| Crystal | Symmetry | Case | Method | Cell volume per atom [Å3/atom] | observed |
|---|---|---|---|---|---|
| scandium(III) oxide | Immm | - | r²SCAN | 13 | Sc2O3 (Ia-3): volume 11.80 Å³/atom (diffraction) |
| PdNO2F6 | Cmmm | P = 1.5 GPa | HSE06+D3(BJ) | 12 | - |
| Al2In2NP3 | Pmm2 | - | PBEsol | 20 | - |
| InCuSn2 | P4/mmm | - | HSE03 | 23 | - |
| InZr2C | Cm | - | MACE-MPA-0 (machine-learned potential) | 18 | - |
| Mn3CrNb2 | P4/mmm | - | MACE-MPA-0 (machine-learned potential) | 14 | - |
| IrCa2B | R3m | - | SevenNet-l3i5 (machine-learned potential) | 24 | - |
| CdAuNiSr | R3m | +1.5% equibiaxial strain in (11-20) | PBEsol | 23 | - |